PBEsol predicts that the (11-20) surface of AgAlS2 in P3m1 (8.7 Å film) has an electron affinity of 4.4 eV. r²SCAN gives the (100) face of ordered Cd0.5Hg0.5S in Pca2_1 (slab thickness = 7.2 Å) a surface energy of 0.3 J/m2. Experimentally, GaSe (phase not stated) has an ionisation energy of 5.4 eV. LDA gives a two-dimensional structure of 3R-gallium selenide (1 monolayer) an ionization energy of 6.0 eV. SevenNet-l3i5+D3(BJ) (machine-learned potential) gives CdI2-type hafnium disulfide a volume of 22 Å³/atom. PET-OMAD-S (machine-learned potential) gives a neutral Ag-on-Bi antisite in rhombohedral AgBiSe2 in R-3m (28-atom cell, from the pure elements) a defect formation energy of 1.2 eV. PBE predicts that the (0001) face of MgAl2 in P-3m1 (slab thickness = 14.3 Å) has a work function of 4.1 eV. PBEsol predicts that Y3ScIn2N6 in Pmmm has a mean distance from Y to its 6 nearest neighbours of 2.370 Å. PBE+D3(BJ) predicts that a two-dimensional structure of Sn4S4Te3Se in P3m1 (layer count 2) (remark: doubtful) has a work function of 4.8 eV. MACE-MPA-0 (machine-learned potential) predicts that a copper substitutional on germanium (CuGe) in a sheet of germanium selenide (1/16 substitution) (remark: doubtful: it relaxed to a cell whose proportions differ from the given one's by over 8%) has a substitution energy of 0.1 eV. PBE predicts that a neutral vacancy on the nitrogen sublattice (VN) (6-fold site) in Ti2SnN3Br in P4/mmm (28-atom cell, chemical potentials of the pure elements) (remark: doubtful: it includes the strain energy of another functional's geometry) has a defect formation energy of 0.5 eV. r2SCAN+rVV10 predicts that a two-dimensional structure of aluminum chloride in C2/m (layer count 3) has an electron affinity of 2.3 eV. PBE predicts that Cd3ZnTe3Se in R3m has a volume of 33 Å³/atom. r²SCAN predicts that rhombohedral bismuth ferrite (remark: not the ground state) has a calculated band gap of 0.8 eV. When CaSO4 (Cmcm) is measured, the volume is 12.63 Å³/atom (diffraction). PBEsol predicts that calcium sulfate in F-43m has a volume of 25 Å³/atom. MACE-MPA-0 (machine-learned potential) predicts that a neutral vacancy on the nitrogen sublattice (VN) (next to 2 Hf and 4 Zr) in ordered Hf0.25Zr0.75N in P-1 (32-atom cell, chemical potentials of the pure elements) has a defect formation energy of 3.1 eV. PBEsol predicts that the (11-20) face of Fe2AsI in P-6m2 (slab thickness = 7.5 Å) (remark: doubtful) has a density of states within about 0.2 eV of the Fermi level of 0.944 states/eV per atom. PBE gives a gold substitutional on nickel (AuNi) (site 1 of 2) in CoNi3Si8 in Cmmm (1/6 substitution) a density of states within about 0.4 eV of the Fermi level of 0.255 states/eV per atom. PBEsol predicts that the (100) face of ordered Sc0.75Al0.25N in I4/mmm (slab thickness = 11.0 Å) has an electron affinity of 3.3 eV. PBEsol gives Ba3GeO5 in I4/mcm an energy of formation of -2.6 eV/atom. PBEsol gives MgHgSeTe in R3m a calculated band gap of 0.2 eV. PBE predicts that Ca2ZnN2 in I4/mmm (remark: doubtful) has a mean electronic relative permittivity of 6.315 and a long-wavelength refractive index (mean over directions) of 2.513. PBEsol predicts that the (010) face of orthorhombic cobalt ditelluride in Pnnm (slab thickness = 15.7 Å) has a work function of 4.8 eV. PBEsol predicts that In4AlP3As2 in R3m has a lattice constant a of 4.155 Å and a lattice constant c of 50.95 Å. PBEsol predicts that NaBa2O6Cl in Fm-3m has a bulk modulus of 94 GPa. PBE gives a neutral arsenic-on-indium antisite defect (AsIn) in InGaPAs in R3m ((0001) biaxial strain ε = -0.75% (indexed on the ordered crystal's axes), 28 atoms per cell) a mean outward shift of the defect site's first shell of neighbours of -0.024 Å and a largest shift of a host atom of 0.109 Å. PET-OMat-S (machine-learned potential) predicts that Na3AlGeSe in Ima2 has an energy of formation of -0.5 eV/atom. In the lab, bulk AlAs (F-43m) shows a band gap of 2.16 eV (approximate). PBE gives the (10-10) face of wurtzite aluminum arsenide (slab thickness = 3.5 Å) a calculated band gap of 2.4 eV. PET-MAD-S 1.6 (machine-learned potential) gives the (110) surface of LiBi in P4/mmm (7.1 Å film) a surface energy of 0.5 J/m2. HSE06 gives a phosphorus substitutional on tellurium (PTe) in a sheet of BiSbSe2Te (1/7 substitution) (remark: doubtful) a net spin moment of the cell of 1 μB. PBE gives Sc2BiAlO6 in R-3 an elastic constant C33 of 209.5 GPa, an elastic constant C44 of 50.19 GPa, a highest zone-centre vibration of the computed cell of 619.7 cm⁻¹, a Poisson's ratio (Hill average) of 0.286, a longitudinal speed of sound in a polycrystal of 6.483 km/s and a transverse speed of sound in a polycrystal of 3.551 km/s. PBEsol predicts that Ge substituting for P (site 2 of 3) in Al4P3Sb in P1 (1 in 12) has a substitution energy of 1.8 eV. mBJ predicts that a zinc substitutional on cadmium (ZnCd) in Cs2CdSe2O6 in R-3m (1/4 substitution) has a calculated widest gap near the Fermi level of 5.287 eV and a calculated gap between filled and empty levels of 5.287 eV.